According to LAK, rhombohedral GdAgS2 [R3m] (under biaxial strain of -3.6% in the (0001) plane) has a maximum atom-resolved spin moment of 6.738 μB.
According to PBE0@PBE, a sheet of AuHO2 (uniaxial Δa/a_0 = +1.5%, with a the shortest lattice vector) (remark: doubtful) has a conduction band minimum below the vacuum level of 4.4 eV.
At the PBEsol level, hexagonal Al3V3N8 [P-6] (+0.8% axial strain in the [1-100] direction) shows a strain energy per atom of 0.283 meV atom⁻¹ and a stress along the uniaxial loading direction (positive for tension) of 0.932 GPa.
According to rVV10, VTiTe4 [P2/m] has a formation energy per atom of -0.4 eV atom⁻¹.
According to SevenNet-0 (machine-learned potential), orthorhombic Hf2ZrTaO8 [Pmm2] has an average volume per atom of 11 Å³/atom.
At the PBEsol level, monoclinic Ni2PAsS2 [P21] (under biaxial strain of +2% in the (001) plane) shows a density of states within about 0.4 eV of the Fermi energy of 0.520 states/eV per atom.
At the PBE+D4 level, rhombohedral In2GaAlO6 [R3] shows a hole effective mass (harmonic mean over directions) of 1.670 m0.
At the PBEsol level, hexagonal Nb5CN4 [P-6m2] (pressurized to 6 GPa) shows an a-axis length of 2.933 Å, a cell length c of 14.18 Å, a ρ of 8.372 g/cm³, an avg. NN distance r_NN of 2.197 Å, a minimum first-shell distance around N of 2.186 Å and a first-shell N bond distance (max.) of 2.238 Å.
According to LDA, trigonal ZrSSe [P3m1] has a theoretical lowest direct band-gap energy E_dir of 1.109 eV.
According to PBEsol, zinc-blende indium(III) phosphide [F-43m] ((001) plane strained biaxially by +3%, remaining dimensions unchanged) has a strain energy per atom of 18.41 meV atom⁻¹ and a mean biaxial stress (tension positive) of 3.927 GPa.
According to PBEsol, trigonal Co2N3 [P-3m1] has a net magnetization of 0.2 μB per atom.
According to MACE-MPA-0 (machine-learned potential), cubic nickel(II) oxide [Fm-3m] (under biaxial strain of +0.8% in the (110) plane) (remark: not the ground state) has an average volume per atom of 10 Å³/atom. When unstrained NiO (Fm-3m) is measured, the volume is 9.11 Å³/atom (diffraction).
At the PBEsol level, rhombohedral ordered Ge0.2Si0.8C [R3m] (remark: doubtful: it includes the strain energy of another functional's geometry) shows a formation energy per atom of -0.1 eV atom⁻¹.
At the PBEsol level, weberite-type Y3TaO7 [C2221] ([010]–[001] shear strain: +1.12%) shows a theoretical E_gap of 3.5 eV.
According to PBE+U, orthorhombic EuCaGe [Pnma] has a formation energy per atom of -0.6 eV atom⁻¹.
According to LDA, metacinnabar (mercuric sulfide) has an average volume per atom of 25 Å³/atom. When HgS (F-43m) is measured, the volume is 25.05 Å³/atom (diffraction).
According to AM05, rhombohedral PTO [R3m] has an average volume per atom of 12 Å³/atom. Experimentally, PbTiO3 (P4mm) has a volume of 12.68 Å³/atom (298 K, diffraction).
At the r2SCAN level, ZrTiO4 [P21/m] (at 9 GPa) shows an a-axis length of 5.608 Å, a cell length b of 3.328 Å, a cell length c of 7.367 Å, a ρ of 5.426 g/cm³, an avg. NN distance r_NN of 1.963 Å and a minimum first-shell distance around Ti of 1.898 Å. When ZrTiO4 (orthorhombic, Pbcn) at ambient pressure is measured, the density is 5.15 g/cm³ (theoretical density from unit cell).
At the PBE+D3(BJ) level, monoclinic HfPtS4 [P2/m] shows a ρ of 7.012 g/cm³, an avg. NN distance r_NN of 2.446 Å, an a-axis length of 5.622 Å, a cell length b of 3.596 Å, a cell length c of 5.883 Å and a conventional unit cell angle β of 92.22 °.
According to rSCAN, tetragonal DyBi2O4I [P4/mmm] (remark: doubtful: it includes the strain energy of another functional's geometry) has a formation energy per atom of -2.1 eV atom⁻¹.
According to PBEsol, cubic rubidium selenide has a Hill-averaged shear modulus G_H of 7.06 GPa, an aggregate Young's modulus Y (VRH) of 18.41 GPa, a second-order elastic constant C11 of 26.94 GPa, a second-order elastic constant C12 of 9.99 GPa and a second-order elastic constant C44 of 6.25 GPa.
According to PBEsol+D3(BJ), Sr3CdF8 [Pm-3m] has a theoretical lowest direct band-gap energy E_dir of 4.691 eV.
According to PBEsol, tetragonal MgAl2 [I4/mmm] (pressurized to 4 GPa) has an a-axis length of 2.832 Å, a cell length c of 12.69 Å, a ρ of 2.555 g/cm³, an avg. NN distance r_NN of 2.832 Å and a mean bond length between the Mg site and its 12 nearest neighbours of 2.910 Å.
At the GFN1-xTB (tight binding) level, orthorhombic Ga2AlAs3 [Imm2] (under biaxial strain of -2% in the (001) plane) (remark: without LO-TO splitting) shows a highest optical phonon frequency at Γ of 340 1/cm.